Simulation summary

| Crystal | Symmetry | Case | Method | Remark | Result | measured |
|---|---|---|---|---|---|---|
| Ga4P3As | Cc | - | r2SCAN+D3(BJ) | - | calculated maximum bandgap in the neighbourhood of the Fermi energy 1.551 eV; calculated highest occupied to lowest unoccupied eigenvalue gap 1.551 eV | GaP0.75As0.25 (alloy, F-43m): band gap 2.12 eV (300 K, indirect, single-crystal epitaxial film, optical measurement) |
| RbAu3Si | R3m | - | GGA-PBEsol | - | enthalpy of formation -0.21 eV/atom | - |
| chalcopyrite (FeCuS$_{2}$) | - | - | N12 | not the ground state; doubtful | N(E) within ~0.4 eV of E$_{F}$ 0.806 states/eV per atom | - |
| Sc$_{6}$IrAg$_{5}$ intermetallic | Cmmm | - | PET-OMAD-S (machine-learned potential) | without LO-TO splitting | top zone-centre optical mode 247 cm^-1 | - |
| Ba$_{4}$PI$_{5}$ | P$\bar{1}$ | substitutional Te impurity at the I site (Te$_{I}$) (site 3 of 3), 1/15 substitution | revPBE0 | doubtful | calculated maximum bandgap in the neighbourhood of the Fermi energy 1.887 eV | - |
| SrPtIn intermetallic | P$\bar{6}$2m | - | HSE | - | calculated band gap 0.00 eV | - |
| Ge$_{4}$S$_{2}$SeTe | P2$_{1}$/m | (010) surface plane, 7.8 Å thick | HSE | doubtful: it includes the strain energy of another functional's geometry | specific surface energy 0.06 J m⁻² | - |
| Hf$_{2}$SSe$_{3}$ | P2$_{1}$/m | nanosheet, 1L | rVV10 | - | calculated minimum direct energy gap 0.743 eV | bulk Hf2SSe3 (alloy, P-3m1): band gap 1.35 eV (300 K, optical absorption edge) |
| Ga$_{2}$PAs | P2$_{1}$/m | (010) surface plane, 13.7 Å thick | r²SCAN | - | specific surface energy 0.85 J m⁻² | - |
| Al$_{2}$Cu$_{2}$SeTe$_{3}$ | C2 | - | r²SCAN | - | enthalpy of formation -0.50 eV/atom | - |
| CrB-type ScSi | Cmcm | Ta substituting for Sc, 1 in 14 | PET-OMat-S (machine-learned potential) | - | energy of substitution 0.90 eV | - |
| HfSb2 | I4/mcm | - | GGA-PBEsol | - | N(E) within ~0.2 eV of E$_{F}$ 0.235 states/eV per atom; polycrystalline shear modulus in the Voigt-Reuss-Hill approximation 55.07 GPa; Young's modulus (Voigt–Reuss–Hill average) 139.5 GPa; elastic stiffness coefficient c$_{11}$ 192.5 GPa; elastic stiffness coefficient c$_{12}$ 56.83 GPa; elastic stiffness coefficient c$_{13}$ 65.24 GPa | - |
| CdMg$_{5}$SSe$_{5}$ | P31m | - | GGA-PBEsol | - | enthalpy of formation -1.13 eV/atom | - |
| Ti$_{2}$F$_{3}$I$_{3}$ | Amm2 | - | r2SCANh | - | calculated band gap 1.32 eV | - |
| β-USi2 | P6/mmm | (11-20) surface, 6.0 Å film | GGA-PBEsol | - | N(E) within ~0.2 eV of E$_{F}$ 2.117 states/eV per atom; DOS spin polarization near E$_{F}$ 60.05 %; maximum local spin moment 1.746 Bohr magnetons | - |
| Cd3ZnS2Te2 | Pmm2 | I substituting for Te (next to 2 Cd and 2 Zn), 1 in 8 | r²SCAN | - | calculated maximum bandgap in the neighbourhood of the Fermi energy 0.950 eV; calculated highest occupied to lowest unoccupied eigenvalue gap 0.000 eV | - |
| PdAgF$_{4}$ (palladium silver fluoride) | C2/m | (100) surface plane, 3.6 Å thick | HSE | - | calculated band gap 0.00 eV | - |
| Nb$_{2}$Cs$_{5}$S$_{4}$Br$_{9}$ | Immm | neutral vacant Nb site (Va$_{Nb}$), 40-atom supercell, referenced to the pure elements | HSE | - | E$_{form}$ 6.23 eV | - |
| W6Ag | R-3 | (10-11) surface, 7.8 Å film | HSE | - | work function 4.29 eV | - |
| Ba2Ru7O18 | P-1 | Au substituting for Ru (site 4 of 4), 1 in 7 | r²SCAN | doubtful | N(E) within ~0.4 eV of E$_{F}$ 0.308 states/eV per atom; maximum local spin moment 1.419 Bohr magnetons | - |
| Pt$_{4}$Al$_{3}$In$_{3}$ intermetallic | Cm | - | rSCAN | doubtful: it includes the strain energy of another functional's geometry | enthalpy of formation -0.79 eV/atom | - |
| BaWO$_{4}$ (barium tungsten oxide) | C2/c | substitutional Si impurity at the O site (Si$_{O}$), 1/16 substitution | HSE | doubtful: the cells may differ in a second way, such as a distortion that only some of them made, so their differences needn't come from the stated change | lattice parameter c 13.24 Å; average distance from the dopant site to its nearest neighbor 2.389 Å; lattice volume change on a per-atom basis 6.782 % | - |
| Sc$_{2}$ZrCo$_{3}$ intermetallic | P4/mmm | (101) surface plane, 11.8 Å thick | GGA-PBEsol | - | N(E) within ~0.2 eV of E$_{F}$ 0.739 states/eV per atom; DOS spin polarization near E$_{F}$ 5.73 %; maximum local spin moment 0.585 Bohr magnetons | - |
| Pt$_{2}$Ag$_{3}$ intermetallic | I4/mmm | (101) surface plane, 8.3 Å thick | HSE | - | work function 4.63 eV | - |
| Nb$_{5}$VW$_{4}$ intermetallic | P4/mmm | (101) surface plane, 9.4 Å thick | HSE | - | work function 3.83 eV | - |
| scheelite-type RuKO$_{4}$ | - | (001) surface plane, 12.6 Å thick | HSE | doubtful: it includes the strain energy of another functional's geometry | specific surface energy 0.12 J m⁻² | - |
| MgMoF$_{6}$ (magnesium molybdenum fluoride) | R$\bar{3}$ | neutral Ar interstitial (Ar$_{i}$), supercell of 32 atoms | MGGAC | - | N(E) within ~0.4 eV of E$_{F}$ 0.196 states/eV per atom; DOS spin polarization near E$_{F}$ 100 %; net μ$_{spin}$ per cell 8 Bohr magnetons; maximum local spin moment 1.758 Bohr magnetons | - |
| TiNbZn$_{4}$ intermetallic | F$\bar{4}$3m | neutral Ti antisite on the Nb site (Ti$_{Nb}$), supercell of 24 atoms | LDA | - | N(E) within ~0.4 eV of E$_{F}$ 1.015 states/eV per atom | - |
| Ta$_{2}$CrS$_{6}$ (tantalum chromium sulfide) | P$\bar{3}$1m | - | r²SCAN | doubtful: it includes the strain energy of another functional's geometry | excess enthalpy over a mechanical mixture of P$\bar{3}$m1 TaS$_{2}$ and P$\bar{3}$m1 CrS$_{2}$ -168.7 meV/atom | - |
| HfNbZr2Ti4As4 | Amm2 | - | r²SCAN | - | average nearest-neighbor distance around Nb (CN = 5) 2.754 Å | - |
| ZrTa$_{2}$NbN$_{4}$ (zirconium tantalum niobium nitride) | P4mm | - | GGA-PBEsol | - | elastic stiffness coefficient c$_{33}$ 602.8 GPa; elastic stiffness coefficient c$_{44}$ 93.27 GPa; Voigt-Reuss-Hill Poisson ratio ν$_{VRH}$ 0.299; longitudinal sound speed in the polycrystalline material 6.740 km/s; transverse wave speed c$_{T}$ in a polycrystalline solid 3.610 km/s; Debye temperature from elastic wave velocities 543.3 K | - |
| Zr$_{2}$Pt$_{2}$GaBi intermetallic | I$\bar{4}$2d | (110) surface plane, 4.5 Å thick | r²SCAN | - | work function 3.85 eV | - |